DFT results

r2SCAN+D3(BJ) gives AsOBr (P4/nmm) a formation energy of -0.79 eV atom⁻¹. r²SCAN gives TiTaWAl (P4mm) a theoretical density of 11.11 g cm⁻³, a mean distance to the closest neighbouring atom of 2.758 Å and a mean bond length at the Ta site for 14-fold coordination of 2.966 Å. r2SCAN+rVV10 gives Co4Ni4As3P (I4mm) a volume of 11.8 A^3/atom. r2SCAN+rVV10 predicts that Bi-I (+1.5% uniaxial strain along [1-100]) has a volume of 35.6 A^3/atom. Experiment gives unstrained Bi (R-3m) a volume of 35.39 Å³/atom (diffraction). MACE-MPA-0 (machine-learned potential) predicts that Hg4MgS4Se (R3m) has an arithmetic mean of the Voigt and Reuss shear moduli of 15.62 GPa, a Hill-averaged Young's modulus of 42.24 GPa, a C11 of 75.70 GPa, a C12 of 37.20 GPa, a C13 of 30.78 GPa and a C33 of 79.45 GPa. OFR2 gives TaW2Mo2C5 (P3m1) a computed E_gap of 0.00 eV. LDA predicts that In2GaAsSb2 (I-4m2) has a volume of 29.7 A^3/atom. r²SCAN gives CsRb3Pb4I12 (Pm) an electron effective mass of 0.54 mₑ. GGA-PBEsol predicts that Sc5Co4Ni (P4/mmm) has a volume of 14.6 A^3/atom. PET-MAD-S 1.6 (machine-learned potential) predicts that NaCd2InSe4 (I-42m) has a C44 of 15.27 GPa, a maximum phonon frequency at Γ (simulation cell) of 205.8 cm⁻¹, a Poisson's ratio (Voigt–Reuss–Hill average) of 0.375, a speed of sound (longitudinal, polycrystalline) of 3.349 km s⁻¹, an isotropic aggregate VS of 1.499 km s⁻¹ and a Debye temperature from elastic constants of 162.8 K. GGA-PBEsol predicts that Ag2MnPbTe4 (I-42m) has a volume of 31.9 A^3/atom. r²SCAN predicts that TaTi2InB (P4/mmm) has a volume of 16.3 A^3/atom. r2SCAN+rVV10 gives Sr2Ru4Ge2AsP (Amm2) (-1% biaxial strain in the (100) plane) a computed E_gap of 0.00 eV. r2SCAN+SOC gives Ta2TiC3 (P4/nmm) a formation energy of -0.87 eV atom⁻¹. r²SCAN gives V6Al2C (Immm) a near-Fermi-level density of states (DOS, window half-width ≈ 0.2 eV) of 0.578 states/eV per atom, an arithmetic mean of the Voigt and Reuss shear moduli of 85.23 GPa, a Hill-averaged Young's modulus of 223.0 GPa, a Poisson's ratio (Voigt–Reuss–Hill average) of 0.308, a speed of sound (longitudinal, polycrystalline) of 7.609 km s⁻¹ and an isotropic aggregate VS of 4.004 km s⁻¹. HSE06 gives CaSnSe2 (R-3m) a computed E_gap of 1.43 eV. r2SCAN+SOC predicts that ScHf5 (P-62m) has a near-Fermi-level density of states (DOS, window half-width ≈ 0.4 eV) of 0.765 states/eV per atom. HSE06 predicts that RbGaIn2Cl6 (R3) (remark: without LO-TO splitting) has a highest Γ-point phonon frequency of 283 cm⁻¹. GGA-PBEsol predicts that Ba4CaTe5 (I4/mmm) (on the lattice of Sr4CaTe5) has a lowest ω_opt(Γ) (< 0 if imaginary) of 21.93 cm⁻¹. r²SCAN gives RbKTl2Au4Te4 (C2/m) a mean bond length at the K site for 12-fold coordination of 3.735 Å and a mean bond length at the Rb site for 12-fold coordination of 3.745 Å. GGA-PBEsol predicts that AuCuSb2Se4 (I-4) has a formation energy of 0.05 eV atom⁻¹. PET-OMat-S (machine-learned potential) gives CaCuGeSi2 (I4mm) a formation energy of -0.23 eV atom⁻¹. RPA@r2SCAN predicts that ordered HfS1.5Se0.5 (Pm) has a formation energy of -1.74 eV atom⁻¹. r²SCAN gives Pt3O8 (R-3) a lowest ω_opt(Γ) (< 0 if imaginary) of 159.1 cm⁻¹.